NaCrSe2 (sodium chromium selenide) in R3m, no. 160 / PBEsol+U / computed band gap: 0.4 eV
La2Pd4BiSb3 (lanthanum palladium bismuth antimonide) in P-4m2, no. 115, neutral antisite Pd on the Sb sublattice (5-fold site), 30-atom cell, from the pure elements / optPBE-vdW (remark: doubtful: it includes the strain energy of another functional's geometry) / formation enthalpy: 1.7 eV
MgOsO4 in Cmmm, (010) surface, 6.5 Å film / GGA-PBEsol / electron work function: 5.8 eV
Na2RhF6 (sodium rhodium fluoride) in P-31m, no. 162 / DFT-LDA / highest spin moment of any atom: 0.629 μB
Sc-Hf-Ga compound Sc2HfGa in P4/mmm, no. 123, (110)-oriented surface, 4.5 Å film / MS-PBEl / electronic DOS in a window of about ±0.2 eV centered on the Fermi energy: 0.971 states/eV per atom
Ti5FeN6 (titanium iron nitride) in C2/m, no. 12, neutral missing N atom (site 2 of 2), 36-atom cell / GGA-PBEsol (remark: not the ground state) / electronic DOS in a window of about ±0.4 eV centered on the Fermi energy: 0.451 states/eV per atom / spin polarization near E_F: -4.82 % / net μ_spin per cell: 10.28 μB / highest spin moment of any atom: 2.962 μB
Cd3Zn2Se3TeS in Cm, no. 8 / GGA-PBEsol / conduction-band effective mass: 0.07 mₑ
IrB in Cmcm, (100) surface, 8.1 Å film / GGA-PBEsol / electronic DOS in a window of about ±0.2 eV centered on the Fermi energy: 0.372 states/eV per atom
LaAuO3 in P21/m, (100) surface, 3.8 Å film / HSEsol / computed band gap: 3.3 eV
Hf3Pd4Si4 (hafnium palladium silicide) in Immm, no. 71 / LDA (VWN) / electronic DOS in a window of about ±0.4 eV centered on the Fermi energy: 0.346 states/eV per atom
ScAl4N5 (scandium aluminum nitride) in I-4m2, no. 119, Er-for-Sc substitution, 1 in 5 / MS0 / net μ_spin per cell: 3 μB / highest spin moment of any atom: 2.853 μB
Li2Ba2ZrS5 (lithium barium zirconium sulfide) in C2/m, no. 12, (010)-oriented surface, 8.0 Å film / HSE06 hybrid DFT / average nearest-neighbor distance: 2.474 angstrom / slab thickness d between the centres of the outermost atoms: 6.987 angstrom / closest atom–atom distance: 2.251 angstrom
MgSc2InN (magnesium scandium indium nitride) in P4/mmm, no. 123, O-for-N substitution, 1 in 8 / GGA-PBEsol / substitution energy: -2.3 eV
Ce-Ru-Sn compound CeRuSn in C2/m, no. 12, (001)-oriented surface, 19.2 Å film / MGGAC / electron work function: 4.2 eV
InGaAlSb3 (indium gallium aluminum antimonide) in P2, no. 3, Ti-for-In substitution, 1 in 4 / GGA-PBEsol / substitution energy: 1.0 eV
RbY2TlS4 (rubidium yttrium thallium sulfide) in P-6m2, no. 187 / HSE06 hybrid DFT / volume per atom: 27 A^3/atom
Ge4SSe3, Ga substituting for Ge (site 3 of 4) in a sheet, 1 in 16 / DFT-LDA / electron work function: 4.6 eV
Nb4WGe3 (niobium tungsten germanide) in I4/mcm, no. 140, (101)-oriented surface, 11.4 Å film / r2SCAN+SOC / electronic DOS in a window of about ±0.2 eV centered on the Fermi energy: 0.464 states/eV per atom
Y-Ir-Ni-Al compound Y2IrNiAl in Imm2, no. 44, (100)-oriented surface, 4.1 Å film / HSE06 hybrid DFT / electron work function: 3.2 eV
SrLaCoH6 in F-43m, neutral La interstitial, 36-atom cell / GGA-PBEsol / electronic DOS in a window of about ±0.4 eV centered on the Fermi energy: 0.388 states/eV per atom / spin polarization near E_F: 1.09 % / highest spin moment of any atom: 0.738 μB
SnSi2Ge3 in P63mc, no. 186, neutral missing Ge atom (next to 4 Si), 36-atom cell / BEEF-vdW (remark: doubtful) / net μ_spin per cell: 0.250 μB / highest spin moment of any atom: 0.057 μB
zinc aluminate spinel in Fd-3m, no. 227, Cd-for-Al substitution, 1 in 16 / r2SCAN+rVV10 / net μ_spin per cell: 1 μB / highest spin moment of any atom: 0.119 μB
Zr6FeSi2 in P31m / DFT-LDA / electronic DOS in a window of about ±0.4 eV centered on the Fermi energy: 1.047 states/eV per atom
Ta3Ru4Al in R-3m, Mn substituting for Ta (8-fold site), 1 in 12 / r2SCAN+rVV10 (remark: doubtful) / spin polarization near E_F: 8.64 % / net μ_spin per cell: 4.504 μB
Ag-Cu-Al compound Ag2CuAl2 in Imm2, no. 44, (010)-oriented surface, 5.6 Å film / SCAN+rVV10 (remark: doubtful: it includes the strain energy of another functional's geometry) / γ_surf: 1.5 J/m^2
bismuth oxyselenide (Bi2O2Se) in I4/mmm, no. 139 / r2SCAN meta-GGA / lattice constant a: 3.893 angstrom / c lattice constant: 12.29 angstrom; vs measured: a = 3.88, c = 12.16 Å (tetragonal layered)
In4Se3S, Ga-for-In substitution (site 1 of 4) in a sheet, 25% Ga / GGA-PBEsol / IP: 6.0 eV
Ag-Al compound Ag3Al5 in P4mm, no. 99, neutral missing Ag atom (site 3 of 3), 32-atom cell / r2SCAN meta-GGA / mean outward NN displacement Δr around the defect: -0.035 angstrom / greatest distance moved by any host atom: 0.077 angstrom
Nb-Cr compound NbCr in Pm-3m, no. 221, neutral missing Nb atom, 32-atom cell, Cr-rich / r2SCAN+rVV10 / formation enthalpy: 5.4 eV
Zr3RhN (zirconium rhodium nitride), (110) slab, about 9 Å thick (on the ordered crystal's own axes), with Hf for the outermost Zr / r2SCAN meta-GGA / electron work function: 3.4 eV
Ta2Nb6AsP7 in Amm2, no. 38, Mo-for-Nb substitution (site 4 of 4), 1 in 12 / r2SCAN meta-GGA / lattice constant a: 3.351 angstrom / cell length b: 6.676 angstrom / c lattice constant: 22.90 angstrom / average distance from the dopant site to its 6 nearest neighbors: 2.531 angstrom / ΔV_atom/V_atom: -0.730 %
lanthanum monogermanide (LaGe) in Cmcm, no. 63, (100)-oriented surface, 11.3 Å film / HISS / computed band gap: 0.0 eV; vs measured: bulk LaGe (Pnma): band gap 0 eV (metallic, no gap)